Q: What does r2SCAN+rVV10 give for FeMoF6 (R-3)?
A: The largest atomic moment is 3.86 μB and the magnetisation is 0.23 T.

Task: estimate the r2SCAN+U result for Tm2CoPa4O14 (C2/m).
Answer: bulk modulus 213 GPa

Q: What does r²SCAN give for Fe₂O₅V (No. 2)?
A: The calculated least direct gap is 0.38 eV.

Task: estimate the r2SCAN+U fit to orders result for Mg₂MnO₆W (No. 146) (transition: Néel).
Answer: mean-field Néel temperature by the fit to orders 7 K, Curie-Weiss temperature by the fit to orders -13 K, magnon bandwidth by the fit to orders 1 meV and magnon speed by the fit to orders 0.7 km/s

Task: estimate the r²SCAN result for Ba₂O₆OsSc (No. 63).
Answer: largest atomic moment 1.29 μB and magnetisation 0.26 T

Q: What does r²SCAN give for HRbSe₂V₂ (No. 123)?
A: The formation energy is -1.01 eV/atom.

Q: What does HSE06 give for LiLuO₂ (No. 15)?
A: The volume is 12.0 Å³/atom.

Q: What does PBE give for BS₂Tl (No. 9)?
A: The density is 4.94 g/cm³, the energy above competing phases is 14 meV/atom and the cohesive energy is 4.05 eV/atom.

Task: estimate the r2SCAN+rVV10 result for BiCe₄IO₄ (No. 123).
Answer: density 7.39 g/cm³, energy above competing phases 5 meV/atom, cohesive energy 6.25 eV/atom and states at Fermi level 0.34 per eV per atom

Task: estimate the r²SCAN result for barium tellurite (No. 11).
Answer: shear modulus 23 GPa and Young's modulus 60 GPa

Task: estimate the HSE06 result for MnRb₂S₂ (No. 72).
Answer: calculated band gap 3.46 eV

Task: estimate the HSE06 result for thallium monotelluride (No. 140).
Answer: calculated band gap 0.00 eV

Q: What does r²SCAN give for Be₃MgTa₂ (No. 194)?
A: The volume is 13.1 Å³/atom.

In experiments on AgAuTe4 (P2/c), the band gap is 0 eV (metallic, no gap).
Q: What does HSE06 give for sylvanite AgAuTe₄?
A: The calculated band gap is 0.00 eV.

Q: What does r²SCAN give for MnN₂Sn (No. 122)?
A: The calculated least direct gap is 0.32 eV.

Q: What does GW (G₀W₀@HSE06) give for CsKRb₂S₄ (No. 156)?
A: The calculated band gap is 4.18 eV.